With PET-OMat-S (machine-learned potential), we obtain for tetragonal BaAuAgGe<sub>2</sub> (#119) (remark: without LO-TO splitting) a highest zone-center phonon frequency of 164 cm-1.
Calculations on Ba2Al4Si3As (P-4m2) with DFT-PBEsol (remark: without LO-TO splitting) yield a highest zone-center phonon frequency of 336 cm-1.
Calculations on 2H-CrS<sub>2</sub> (#194) (+1.8% [11-20]/[0001] shear strain) with rVV10 (remark: without LO-TO splitting) yield a highest zone-center phonon frequency of 487 cm-1.
Calculations on trigonal Hf<sub>2</sub>ZrCN<sub>2</sub> (#156) (+3% strain along [11-20], no Poisson relaxation) with DFT-r2SCAN (remark: without LO-TO splitting) yield a highest zone-center phonon frequency of 597 cm-1.
With PET-MAD-S 1.6 (machine-learned potential), we obtain for monoclinic Na<sub>2</sub>CdThTe<sub>4</sub> (#10) (remark: without LO-TO splitting) a highest zone-center phonon frequency of 168 cm-1.
With Hartree-Fock, we obtain for Cd2Mg3S3Se2 (R3m) (remark: without LO-TO splitting) a highest zone-center phonon frequency of 387 cm-1.
Calculations on FeZn (Pm-3m) with DFT-PBEsol (remark: without LO-TO splitting) yield a highest zone-center phonon frequency of 272 cm-1.
With DFT-r2SCAN, we obtain for K2TiH6 (P-62m) (remark: doubtful: two programs disagree under PBEsol; without LO-TO splitting) a highest zone-center phonon frequency of 1440 cm-1.
Calculations on chalcostibite CuSbS<sub>2</sub> (uniaxial strain ε = -2.4% along [010]) with DFT-r2SCAN (remark: without LO-TO splitting) yield a highest zone-center phonon frequency of 348 cm-1. Measurements on CuSbS2 (orthorhombic chalcostibite, Pnma) find a highest zone-centre phonon of 332 cm⁻¹ (film, Raman spectroscopy).
Calculations on monoclinic Cu<sub>2</sub>CdSiSSe<sub>3</sub> (#8) (uniaxial strain ε = +0.8% along [100]) with PBE0 (remark: without LO-TO splitting) yield a highest zone-center phonon frequency of 477 cm-1.
With DFT-HSE06, we obtain for tetragonal MoCo (#123) ((001)-plane biaxial strain: +1%) (remark: without LO-TO splitting) a highest zone-center phonon frequency of 246 cm-1.
With r²SCAN+rVV10, we obtain for trigonal Zr<sub>3</sub>S<sub>4</sub>Te<sub>2</sub> (#164) (remark: without LO-TO splitting) a highest zone-center phonon frequency of 322 cm-1.
Calculations on rhombohedral GeNH<sub>6</sub>F (#160) with PBEsol+D3 (remark: without LO-TO splitting) yield a highest zone-center phonon frequency of 2826 cm-1.
Calculations on tetragonal Rb<sub>2</sub>TaSI<sub>5</sub> (#107) with rev-vdW-DF2 (remark: without LO-TO splitting) yield a highest zone-center phonon frequency of 468 cm-1.
Calculations on rhombohedral AlBN<sub>2</sub> (#160) with DFT-r2SCAN (remark: without LO-TO splitting) yield a highest zone-center phonon frequency of 1025 cm-1.
Calculations on cubic CaGeO<sub>3</sub> perovskite (#221) with DFT-PBEsol (remark: without LO-TO splitting) yield a highest zone-center phonon frequency of 691 cm-1.
With DFT-r2SCAN, we obtain for CrB-type NbB (+4.5% [001]/[010] shear strain) (remark: without LO-TO splitting) a highest zone-center phonon frequency of 643 cm-1.
With PET-OMAD-S (machine-learned potential), we obtain for tetragonal HfTiZnIn (#99) ((001)-plane biaxial strain: -1.2%) (remark: without LO-TO splitting) a highest zone-center phonon frequency of 235 cm-1.
With DFT-r2SCAN, we obtain for tetragonal AgCuAl<sub>2</sub>Te<sub>4</sub> (#82) (+3% equibiaxial strain in (100), other strain components zero) (remark: without LO-TO splitting) a highest zone-center phonon frequency of 298 cm-1.
Calculations on cubic LaYHgZn (#216) with AM05 (remark: without LO-TO splitting) yield a highest zone-center phonon frequency of 141 cm-1.
With DFT-PBEsol, we obtain for orthorhombic Pb<sub>3</sub>CdSn<sub>2</sub>Se<sub>6</sub> (#38) (remark: without LO-TO splitting) a highest zone-center phonon frequency of 148 cm-1.
With DFT-PBEsol, we obtain for orthorhombic NaMgVO<sub>4</sub> (#63) (remark: without LO-TO splitting) a highest zone-center phonon frequency of 933 cm-1.
Calculations on monoclinic Sr<sub>5</sub>MgS<sub>6</sub> (#12) (uniaxial strain ε = -2.4% along [010]) with DFT-r2SCAN (remark: without LO-TO splitting) yield a highest zone-center phonon frequency of 271 cm-1.
With rVV10, we obtain for ScI3 (R-3) (remark: without LO-TO splitting) a highest zone-center phonon frequency of 242 cm-1.